Computed values

| Compound | Space group | System | measured | Method | Remark | Result |
|---|---|---|---|---|---|---|
| rhombohedral Mo2Ru3 | R-3m | - | - | GGA-PBE | - | calculated bandgap energy 0.00 eV |
| trigonal Mg2ZnO3 | P-3m1 | +3% axial strain in the [0001] direction | - | HSE06@PBE | - | calculated bandgap energy 4.43 eV |
| Cd2Hg2S3Se | Cm | - | - | SevenNet-l3i5 (machine-learned potential) | - | compression modulus 50 GPa |
| rhombohedral Pb7S4Se3 | R3m | - | - | SCAN | doubtful | electron band mass 0.15 mₑ |
| hexagonal SiGe | P-6m2 | - | - | PET-OMat-S (machine-learned potential) | - | V/N 22.0 Å3/atom |
| B2 MnHg | - | - | volume = 18.38 Å³/atom (diffraction) | GGA-PBE | - | V/N 18.1 Å3/atom |
| tetragonal MoAl2 | I4/mmm | - | - | GGA-PBEsol | - | D(E) averaged from about 0.2 eV below to about 0.2 eV above EF 0.901 states/eV per atom; mean Fermi speed 3.073 10⁵ m/s |
| orthorhombic BaPbPI | Pmm2 | pressure: 2 GPa | - | GGA-PBEsol | doubtful: the gap is so narrow that the bands may be crossed or inverted | calculated min. direct gap 0.771 eV |
| orthorhombic W3GeSi5 | Fmm2 | pressure: 8 GPa | - | GGA-PBE | - | V/N 13.5 Å3/atom |
| tetragonal AgSbF2Br2 | P4mm | +1% biaxial strain in (001), no Poisson relaxation | - | LDA | doubtful: it relaxed to a cell whose proportions differ from the given one's by over 8% | calculated bandgap energy 0.00 eV |
| InGaAsSb | I-4m2 | - | - | optB88-vdW | doubtful: it includes the strain energy of another functional's geometry | E_f -0.14 eV atom⁻¹ |
| monoclinic Ge3Si3N8 | Cc | +3% (001) biaxial strain | - | GGA-PBEsol | - | total energy per atom referenced to zero strain 25.40 meV atom⁻¹; mean in-plane stress (negative in compression) 11.70 GPa |
| monoclinic Pb2SSe | P2_1/m | - | - | GGA-PBE | - | V/N 28.5 Å3/atom |
| 1T-PtSe2 | P-3m1 | - | volume = 20.18 Å³/atom (diffraction) | LDA | - | V/N 19.2 Å3/atom |
| monoclinic GeSiN2O | P2_1 | -1% (100) biaxial strain | - | MACE-MPA-0 (machine-learned potential) | - | V/N 13.0 Å3/atom |
| rhombohedral Gd2SeP | R-3m | +1.5% (0001) biaxial strain | - | r²SCAN | - | net magnetic moment μ 0.00 μB per atom |
| FeNi3B3 | Cc | - | - | SevenNet-l3i5 (machine-learned potential) | without LO-TO splitting | ω_max(Γ) 695 1/cm |
| MoSSe | - | nanosheet, uniaxially strained in-plane by +2%, normal to a shortest lattice vector, remaining dimensions unchanged | - | GGA-PBE | doubtful | VBM depth below vacuum 5.89 eV |
| TaNbCrC3 | Imm2 | - | - | PET-OMat-S (machine-learned potential) | - | E_f -0.29 eV atom⁻¹ |
| 3C-SiC | - | +2% axial strain in the [001] direction | unstrained SiC (3C, F-43m): smallest direct gap = 6.0 eV (298 K) | GW (G₀W₀@LDA) | - | calculated min. direct gap 5.671 eV |
| monoclinic Cd5HgS6 | Cm | +1% (001) biaxial strain | - | GGA-PBEsol | - | lattice constant a 21.67 Å; unit cell dimension b 4.176 Å; lattice parameter c 7.101 Å; ρ_calc 5.246 g/cc; mean NN distance 2.534 Å; shortest center-to-vertex distance in the Cd coordination polyhedron 2.531 Å |
| PdSeO3 | - | sheet | - | GGA-PBE | - | VBM depth below vacuum 5.26 eV |
| In2AsSb | P-4m2 | - | - | RPBE | - | minimum optical phonon frequency ω_min at the Γ point (imaginary modes negative) 44.80 1/cm |
| orthorhombic Hf2MoMnAl2 | Amm2 | +1% (010) biaxial strain | - | PET-OMat-S (machine-learned potential) | - | V/N 16.9 Å3/atom |